{"compound": "La2NiCrO6", "space_group": "P21/c", "method": "DFT-r2SCAN", "mass per unit volume [g/cc]": 6.87, "cohesive energy [eV per atom]": 6.14}
{"compound": "Sc4Ti2GeSi3", "space_group": "Amm2", "method": "DFT-PBE", "mean atomic volume [Å^3/atom]": 18}
{"compound": "Ag2Cs4Te3", "space_group": "Cmcm", "method": "DFT-HSE06", "computed bandgap [eV]": 2.8}
{"compound": "I2OsTh2", "space_group": "R-3m", "method": "HSE06+D3", "net magnetization [μB per atom]": 0.0}
{"compound": "F2Li2O4PV", "space_group": "C2", "method": "r2SCAN+U", "remark": "the magnetic order is undecided", "highest magnetic moment on any atom [Bohr magnetons]": 1.56, "magnetization [T]": 0.00, "energy change from FM to the most stable non-FM ordering [meV per magnetic atom]": 0.0}
{"compound": "Pa4S5V", "space_group": "R-3m", "method": "DFT-r2SCAN", "mass per unit volume [g/cc]": 9.39, "E_compound − E_competing phases [meV atom⁻¹]": 51, "cohesive energy [eV per atom]": 6.09, "Fermi-level density of states [per eV per atom]": 0.97}
{"compound": "F8Mo2Sn", "space_group": "Cm", "method": "r2SCAN+U", "highest magnetic moment on any atom [Bohr magnetons]": 1.74, "magnetization [T]": 0.00, "energy change from FM to the most stable non-FM ordering [meV per magnetic atom]": -14}
{"compound": "Cu2I4Mg", "space_group": "P-3m1", "method": "r2SCAN+rVV10", "net magnetization [μB per atom]": 0.0}
{"compound": "AuLuSe2", "space_group": "C2/m", "method": "r2SCAN+rVV10", "mass per unit volume [g/cc]": 7.86, "cohesive energy [eV per atom]": 4.66}
{"compound": "UZrO4", "space_group": "P4/mmm", "method": "DFT-r2SCAN", "capacity for lithium uptake on discharge to 0.05 V [mAh/g]": 273, "relative volume change upon reaction with lithium down to 0.05 V [%]": 47}
{"compound": "B4MoTh", "space_group": "Cmmm", "method": "DFT-r2SCAN", "net magnetization [μB per atom]": 0.1}
{"compound": "AgF6HfNa", "space_group": "P-6", "method": "DFT-r2SCAN", "formation enthalpy [eV per atom]": -3.2}
{"compound": "Cs2HgSnTe4", "space_group": "I-42m", "method": "r2SCAN+rVV10", "mass per unit volume [g/cc]": 5.86, "cohesive energy [eV per atom]": 2.70}
{"compound": "Ac2I3Sb", "space_group": "Pc", "method": "r2SCAN+D4", "mass per unit volume [g/cc]": 6.07, "E_compound − E_competing phases [meV atom⁻¹]": 165}
{"compound": "Ir3Li11Sm2", "space_group": "P4/mmm", "method": "DFT-r2SCAN", "mass per unit volume [g/cc]": 5.05, "E_compound − E_competing phases [meV atom⁻¹]": 89, "Fermi-level density of states [per eV per atom]": 0.38}
{"compound": "Bi2SnTe4", "space_group": "R-3m", "method": "r2SCAN+rVV10", "shear modulus [GPa]": 21, "elastic modulus (E) [GPa]": 52}
{"compound": "CoScTe", "space_group": "F-43m", "method": "r2SCAN+rVV10", "bulk elastic modulus [GPa]": 125}
{"compound": "Ag2Ca9Cu7", "space_group": "Pmmm", "method": "DFT-r2SCAN", "mean atomic volume [Å^3/atom]": 27}
{"compound": "N5SiTh2Y", "space_group": "P4/ncc", "system": "gap: G0W0, wavelength: 589, thickness: 500", "method": "r2SCAN with independent particles and G0W0's gap, at long wavelengths", "long-wavelength refractive index (IPA)": 2.60, "independent-particle birefringence Δn in the long-wavelength limit": 0.039}
{"compound": "AsGe2PdSr", "space_group": "I4mm", "method": "DFT-r2SCAN", "mass per unit volume [g/cc]": 6.58, "cohesive energy [eV per atom]": 3.92, "Fermi-level density of states [per eV per atom]": 0.194}
{"compound": "Cl6TeTl2", "space_group": "Fm-3m", "method": "DFT-r2SCAN", "mean atomic volume [Å^3/atom]": 29, "experiment": "volume 28.68 Å³/atom (diffraction)"}
{"compound": "N3NiTi5", "space_group": "P4/mmm", "method": "DFT-r2SCAN", "net magnetization [μB per atom]": 0.3}
{"compound": "triclinic FeO4V", "space_group": "P-1", "method": "DFT-HSE06", "mean atomic volume [Å^3/atom]": 13, "experiment": "volume 12.85 Å³/atom (diffraction)"}
{"compound": "BaCu2Se5Tl2", "space_group": "P222_1", "method": "HSEsol", "net magnetization [μB per atom]": 0.0}